Volume, by material and method

C6H4N2O2S (P21/c)
- measured: 11.74 Å³/atom (100 K, diffraction)
- calculated, r2SCAN+rVV10: 11.34 Å³/atom

C4H14Cl4N2Pd (P21/c)
- measured: 10.59 Å³/atom (293 K, diffraction)
- calculated, r2SCAN+rVV10: 10.15 Å³/atom

C14H8F16I2N2 (P-1)
- measured: 12.67 Å³/atom (90 K, diffraction)
- calculated, r2SCAN+rVV10: 12.12 Å³/atom

K2PdCl6 (Fm-3m)
- measured: 24.86 Å³/atom (diffraction)
- calculated, PET-OMat-S+D3(BJ) (machine-learned potential): 25.18 Å³/atom
- calculated, DFT (PBE): 27.41 Å³/atom
- calculated, HSE06 hybrid DFT: 26.83 Å³/atom

C3H3BrN2 (P21/c)
- measured: 12.94 Å³/atom (200 K, diffraction)
- calculated, r2SCAN+rVV10: 12.2 Å³/atom

LiBaSb (P63/mmc)
- measured: 31.22 Å³/atom (293 K, diffraction)
- calculated, DFT (PBE): 32.11 Å³/atom
- calculated, DFT-LDA: 29.77 Å³/atom
- calculated, HSE06 hybrid DFT: 31.82 Å³/atom

BaYAgTe3 (Cmcm)
- measured: 31.42 Å³/atom (diffraction)
- calculated, DFT-LDA: 29.95 Å³/atom
- calculated, DFT (PBE): 32.86 Å³/atom
- calculated, DFT (PBEsol): 30.93 Å³/atom

BaW2O6(TeO3) (Pnma)
- measured: 14.80 Å³/atom (296 K, diffraction)
- calculated, r2SCAN meta-GGA: 14.92 Å³/atom
- calculated, HSEsol: 14.44 Å³/atom

arsenopyrite FeAsS
- measured: 14.62 Å³/atom (diffraction)
- calculated, DFT (PBE): 14.45 Å³/atom
- calculated, DFT-LDA: 13.58 Å³/atom
- calculated, r2SCAN meta-GGA: 14.22 Å³/atom

C6H4N4S3 (P21/c)
- measured: 13.61 Å³/atom (150 K, diffraction)
- calculated, r2SCAN+rVV10: 13.04 Å³/atom

FeC2O4·2H2O (C2/c)
- measured: 9.96 Å³/atom (diffraction)
- measured: 9.97 Å³/atom (293 K, diffraction)
- calculated, r2SCAN meta-GGA: 9.7 Å³/atom
- calculated, r2SCAN+U+rVV10: 9.11 Å³/atom
- calculated, r2SCAN+rVV10: 9.06 Å³/atom

LiSH (Ama2)
- measured: 15.90 Å³/atom (diffraction)
- calculated, r2SCAN meta-GGA: 15.72 Å³/atom
- calculated, DFT-LDA: 14.29 Å³/atom
- calculated, DFT (PBE): 16.01 Å³/atom